intermetallic SrCa3Pd4In2 (space group P1) / DFT-r2SCAN / volume per atom 23.7 Å³ per atom
trigonal Te (space group P3121) / PBE+D3(BJ) / volume per atom 32.2 Å³ per atom; vs observed: volume = 34.00 Å³/atom (diffraction)